First-principles data

We ran optB88-vdW on CuIn in Imma (remark: doubtful: it includes the strain energy of another functional's geometry) and found that its formation enthalpy is 0.13 eV/atom. When BiGaSe2Te in R3m is calculated with PBEsol+D3(BJ), the formation enthalpy is -0.30 eV/atom. When PbSi5C5Sn in Cm is calculated with MACE-MPA-0 (machine-learned potential), the formation enthalpy is 0.32 eV/atom. We ran RPBE on HZO in Cmmm and found that its formation enthalpy is -3.45 eV/atom. When TlCu4S3 in P4/mmm is calculated with PET-OMat-S (machine-learned potential), the formation enthalpy is -0.22 eV/atom. When InAg3O2 in Pmma is calculated with r2SCAN meta-GGA, the formation enthalpy is -0.25 eV/atom. We ran DFT (PBE) on strontium titanate in P3m1 and found that its formation enthalpy is -2.73 eV/atom. In the lab, SrTiO3 (Pm-3m) shows a formation enthalpy of -1671 kJ/mol (298 K, Kubaschewski's thermochemical tables). We ran DFT (PBE) on GeZrO4 in P4/nbm and found that its formation enthalpy is -2.51 eV/atom. We ran r2SCAN meta-GGA on GeHf2O6 in C222 (remark: doubtful: it includes the strain energy of another functional's geometry) and found that its formation enthalpy is -2.93 eV/atom. When HfTa2C3 in P2/m is calculated with DFT (PBE) (remark: doubtful: it includes the strain energy of another functional's geometry), the formation enthalpy is -0.78 eV/atom. When zinc-blende SiGe in F-43m is calculated with DFT (PBE), the formation enthalpy is 0.03 eV/atom. We ran DFT (PBE) on CaFe2AlC3 in P63/mmc and found that its formation enthalpy is 0.18 eV/atom. We ran MACE-MPA-0 (machine-learned potential) on VGeSi in P4mm and found that its formation enthalpy is -0.26 eV/atom. When CrFeB in Fmmm is calculated with DFT (PBE), the formation enthalpy is -0.32 eV/atom. When CsH2PO3Te in Cm is calculated with r2SCAN meta-GGA (remark: doubtful: it includes the strain energy of another functional's geometry), the formation enthalpy is -1.44 eV/atom. We ran DFT (PBE) on In3Ga3PSb5 in Cm and found that its formation enthalpy is -0.15 eV/atom.